We ran DFT-HSE06 on F2OSb4Sr8 (I4/mmm, no. 139) and found that its calculated band gap is 1.55 eV.
When defect chalcopyrite Al2CdSe4 is calculated with G0W0 with spin-orbit coupling, the calculated band gap is 3.58 eV. As measured, Al2CdSe4 (I-4) has a band gap of 2.95 eV (single crystal, 295 K, transmittance and reflectance).
When MgZrO3 (R3c) is calculated with DFT-HSE06, the calculated band gap is 6.46 eV.
When ZnSb2O6 (P42/mnm) is calculated with DFT-HSE06, the calculated band gap is 2.72 eV. When it is measured, the optical gap is 3.38 eV (the weak onset of a forbidden direct transition, at an unstated temperature, from a Tauc plot, on a single crystal).
When B2BaO7Sb2 (R32, no. 155) is calculated with DFT-HSE06, the calculated band gap is 3.59 eV.
When AgCdAlTe3 (Cm) is calculated with an optimally tuned hybrid with spin-orbit coupling, the calculated band gap is 1.54 eV.
We ran DFT-HSE06 on AgSeO4 (C2/c) and found that its calculated band gap is 1.95 eV.
When CN2O2Tm2 (P-3m1, no. 164) is calculated with DFT-HSE06 (remark: 4f levels left out), the calculated band gap is 5.29 eV.
When COY2 (R-3m, no. 166) is calculated with DFT-HSE06, the calculated band gap is 0.37 eV.
We ran DFT-r2SCAN on IrZn (P-6m2, no. 187) and found that its calculated band gap is 0.00 eV.
We ran DFT-HSE06 on CoSc7Cl12 (R-3) and found that its calculated band gap is 0.58 eV.
We ran DFT-HSE06 on K3NdO6Sb2 (P-3, no. 147) (remark: 4f levels left out) and found that its calculated band gap is 3.94 eV.
We ran DFT-r2SCAN on GeS2Se2Sr2 (Ama2, no. 40) and found that its calculated band gap is 2.60 eV.
We ran r²SCANh on zinc-blende GaP (F-43m) and found that its calculated band gap is 2.32 eV. Measurements on it find a band gap of 2.3 eV (zinc-blende, indirect).
We ran DFT-r2SCAN on Bi2CoFeO6 (P4mm, no. 99) and found that its calculated band gap is 1.49 eV.
We ran DD-RSH-CAM with spin-orbit coupling on AlNOZn (Pna2_1, no. 33) and found that its calculated band gap is 4.60 eV.